Calculated properties

crystal & space group & system & functional & result & measured \\
\hline
CsCl-type caesium iodide & Pm$\bar{3}$m & - & vdW-DF3-opt2 & v$_L$ 2.37 km/s; S-wave velocity V$_S$ 1.39 km/s; Debye temperature 128 K & longitudinal speed of sound = 2.225 km/s (CsCl type, 286 K, Hill average of single-crystal elastic constants, ultrasonic pulse), transverse speed of sound = 1.276 km/s (CsCl type, 286 K, Hill average from single-crystal constants, ultrasonic pulse), Debye temperature = 124 K (single crystal) \\
Ag & Fm-3m & - & r²SCAN, at 300 K with vibrations & cell volume per atom 17.6 Å³ per atom & volume = 16.87 Å³/atom (diffraction) \\
FeOCl (iron(III) oxychloride) & Pmmn & - & LAK & cell volume per atom 16.7 Å³ per atom & volume = 16.47 Å³/atom (diffraction) \\
pyrite-type nickel disulphide & Pa$\bar{3}$ & - & optB86b-vdW & formation energy from the elements -0.35 eV/atom & formation enthalpy = -140 kJ/mol (298 K) \\
rhombohedral lanthanum aluminium oxide & - & - & r²SCAN, at 300 K with vibrations & cell volume per atom 11.0 Å³ per atom & volume = 10.85 Å³/atom (diffraction) \\
Na$_2$ZnGe$_2$S$_6$ & Cc & based on the r2SCAN crystal structure & an optimally tuned hybrid with spin-orbit coupling & theoretical electronic band gap 4.37 eV & band gap = 3.25 eV \\
B1 lead monoselenide & - & - & HSE06 & a-axis length 6.168 Å & a = 6.117 Å (cubic) \\
cubic silicon diphosphate & Pa$\bar{3}$ & - & r²SCAN & theoretical electronic band gap 6.68 eV & - \\
AlN (aluminium nitride) & F$\bar{4}$3m & - & PBEsol & formation energy from the elements -1.45 eV/atom & AlN (P63mc): formation enthalpy = -318 kJ/mol (298 K, Kubaschewski thermochemical tables) \\
Na6Si3OS8 & P21/c & - & PBE & a-axis length 6.886 Å; b lattice parameter 14.499 Å; length of lattice vector c 17.702 Å; β angle 111.35 degrees & - \\
rock-salt CaSe & Fm-3m & on the r2SCAN+rVV10 structure & DD-r²SCANH with spin-orbit coupling & theoretical smallest direct band-gap energy E$_g$,dir 4.55 eV & smallest direct gap = 4.9 eV \\
Er (elemental erbium) & P6$_3$/mmc & - & B3LYP & compression modulus 43 GPa & bulk modulus = 44.4 GPa (hcp, 300 K) \\
NaMnF3 & Pnma & - & revPBE & C$_{33}$ 80.4 GPa; C$_{44}$ 21.1 GPa; C$_{66}$ 23.2 GPa & - \\
BiMg$_2$VO$_6$ & Pnma & - & PBE & low-frequency dielectric constant 13.0 & - \\
LiV$_3$O$_8$ (lithium trivanadate) & P2$_1$/m & - & BEEF-vdW & cell volume per atom 11.9 Å³ per atom & volume = 11.48 Å³/atom (diffraction) \\
9R-barium ruthenium trioxide & R$\bar{3}$m & - & AM05 & magnetization M 0.00 μB/atom & BaRuO3 (3C cubic perovskite, Pm-3m): saturation moment per atom = 0.16 μB \\